{"formula": "full-Heusler MnCo₂Sb", "xc": "GGA-PBE", "a [Å]": 6.017, "ρ_calc [g cm⁻³]": 8.979, "mean NN distance [Å]": 2.606}
{"formula": "SnGe3", "sg": "P3m1", "case": "+1.2% uniaxial strain along [0001]", "xc": "PET-OMAD-S (machine-learned potential)", "total energy per atom referenced to zero strain [meV/atom]": 1.140, "uniaxial tensile stress (negative in compression) [GPa]": 1.157}
{"formula": "HfSnTe₄", "sg": "P2/m", "xc": "MACE-MPA-0 (machine-learned potential)", "remark": "doubtful: it includes the strain energy of another functional's geometry", "ΔH_f [eV/atom]": -0.5}
{"formula": "alpha-PbO", "sg": "P4/nmm", "observed": "smallest direct gap = 2.84 eV (300 K, optical absorption)", "xc": "r²SCAN+D3(BJ)", "calculated minimum direct energy gap [eV]": 2.674}
{"formula": "CuF₂", "case": "sheet, on the lattice of AgF2", "xc": "r²SCAN", "magnetization M [Bohr magnetons per atom]": 0.3}
{"formula": "ZnSe", "sg": "P6₄22", "observed": "ZnSe (zinc blende, F-43m): highest zone-centre phonon = 205 cm⁻¹ (powder, 300 K, Raman scattering)", "xc": "GGA-PBE", "remark": "without LO-TO splitting", "highest phonon wavenumber at q = 0 (without LO–TO splitting) [cm-1]": 218}
{"formula": "phenacite-type Ge₃N₄", "xc": "DFT-LDA", "V/N [Å3/atom]": 12}
{"formula": "hcp Y", "case": "-0.75% uniaxial strain along [11-20]", "xc": "r²SCAN", "mean ε_trans [%]": 0.191}
{"formula": "Mg2SnGeO6", "sg": "R3", "xc": "GGA-PBEsol", "remark": "without LO-TO splitting", "highest phonon wavenumber at q = 0 (without LO–TO splitting) [cm-1]": 648}
{"formula": "In₄PAs₃", "sg": "Amm2", "xc": "GFN1-xTB (tight binding)", "V/N [Å3/atom]": 28}
{"formula": "Li2CuCl3", "sg": "P-3m1", "case": "at 9 GPa", "xc": "GGA-PBEsol", "V/N [Å3/atom]": 14}
{"formula": "GaAl₂Sb₃", "sg": "P3m1", "case": "at 2 GPa", "xc": "PET-OMat-S (machine-learned potential)", "remark": "without LO-TO splitting", "highest phonon wavenumber at q = 0 (without LO–TO splitting) [cm-1]": 330}
{"formula": "NaInW₂O₈", "sg": "P2/c", "case": "P2/c order with 100% unlike pairs", "xc": "vdW-DF", "remark": "doubtful: it includes the strain energy of another functional's geometry", "energy relative to the P2/c ordering with 0% unlike pairs [meV/atom]": 9.921}
{"formula": "SnGeSi₆", "sg": "R3m", "case": "+2.4% biaxial strain in the (0001) plane", "xc": "SevenNet-0 (machine-learned potential)", "remark": "without LO-TO splitting", "highest phonon wavenumber at q = 0 (without LO–TO splitting) [cm-1]": 401}
{"formula": "TiSnS₄", "sg": "P-3m1", "case": "-2.4% biaxial strain in the (0001) plane", "xc": "PBE+D3(BJ)", "a [Å]": 3.446, "c lattice constant [Å]": 11.52, "ρ_calc [g cm⁻³]": 4.133, "mean NN distance [Å]": 2.477, "minimum first-shell distance around S [Å]": 2.429, "distance from S to its farthest first-shell neighbor [Å]": 2.525}
{"formula": "K2AgCoF6", "sg": "Fm-3m", "case": "+1% biaxial strain in the (001) plane", "xc": "GGA-PBE", "remark": "doubtful: the cells may differ in a second way, such as a distortion that only some of them made, so their differences needn't come from the stated change", "magnetization M [Bohr magnetons per atom]": 0.3}
{"formula": "MoSe2", "case": "sheet", "xc": "DFT-LDA", "frequency of the lowest Γ-point optical mode (negative values denote imaginary frequencies) [cm-1]": 170.8}
{"formula": "MnS", "sg": "I-4m2", "case": "+1% biaxial strain in the (001) plane", "xc": "r²SCAN+rVV10", "magnetization M [Bohr magnetons per atom]": 0.0}
{"formula": "W₄S₅Se₃", "sg": "Cm", "case": "Cm order with 55% unlike pairs", "xc": "LAK", "remark": "doubtful: it includes the strain energy of another functional's geometry", "energy relative to the Cm ordering with 45% unlike pairs [meV/atom]": -4.445}
{"formula": "In₂Te₃", "case": "sheet", "xc": "GGA-PBEsol", "ΔH_f [eV/atom]": -0.2}
{"formula": "Ti₂VC₃", "sg": "Immm", "case": "-0.5% biaxial strain in the (100) plane", "xc": "GFN1-xTB (tight binding)", "total energy per atom referenced to zero strain [meV/atom]": 0.719, "mean in-plane normal stress in the tension-positive convention [GPa]": -2.355}
{"formula": "Ga₄Al₂P₃Sb₃", "sg": "P-4m2", "xc": "GGA-PBE", "V/N [Å3/atom]": 25}
{"formula": "ScGaAs2O8", "sg": "P-4", "xc": "GGA-PBEsol", "V/N [Å3/atom]": 18}
{"formula": "CuPt-ordered InGaAs₂", "sg": "R3m", "xc": "WC", "energy relative to the P3m1 phase [meV/atom]": -10.86}
{"formula": "SiGe", "sg": "Ama2", "xc": "r²SCAN", "V/N [Å3/atom]": 21}
{"formula": "W₂Mo₂S₃Se₅", "sg": "P3m1", "case": "at 4 GPa", "xc": "PBE+D3(BJ)", "frequency of the lowest Γ-point optical mode (negative values denote imaginary frequencies) [cm-1]": 26.11, "mean high-frequency relative permittivity": 14.26}
{"formula": "ReFePdNi₅", "sg": "P4/mmm", "xc": "GGA-PBEsol", "ρ_calc [g cm⁻³]": 11.46, "mean NN distance [Å]": 2.509, "a [Å]": 3.604, "c lattice constant [Å]": 7.161, "mean bond length between the Re site and its 12 nearest neighbours [Å]": 2.513}
{"formula": "TiWO₅", "sg": "Amm2", "case": "+2.4% biaxial strain in the (001) plane", "xc": "vdW-DF-C09", "remark": "doubtful", "average DOS within approximately ±0.2 eV of the Fermi level [states/eV per atom]": 0.096}
{"formula": "CuTaO3", "sg": "R-3c", "xc": "MACE-MPA-0 (machine-learned potential)", "Voigt–Reuss–Hill shear modulus [GPa]": 71.90, "VRH Young's modulus [GPa]": 193.2, "largest normal-mode wavenumber at the simulation cell's Brillouin-zone center [cm-1]": 809.2, "Poisson's ratio (Voigt–Reuss–Hill average)": 0.343, "longitudinal sound velocity v_l (polycrystalline) [km/s]": 5.942, "speed of sound (shear waves, polycrystal) [km/s]": 2.902}
{"formula": "B20 MnSi", "case": "-0.8% uniaxial strain along [111]", "observed": "unstrained MnSi (P213): volume = 11.84 Å³/atom (diffraction)", "xc": "DFT-LDA", "V/N [Å3/atom]": 11}
{"formula": "CrSi2", "sg": "P6422", "case": "at 4.5 GPa", "xc": "TPSS", "frequency of the lowest Γ-point optical mode (negative values denote imaginary frequencies) [cm-1]": 207.9}
{"formula": "HgZnPI", "sg": "Pmm2", "xc": "HSE06@PBE", "calculated minimum direct energy gap [eV]": 2.090}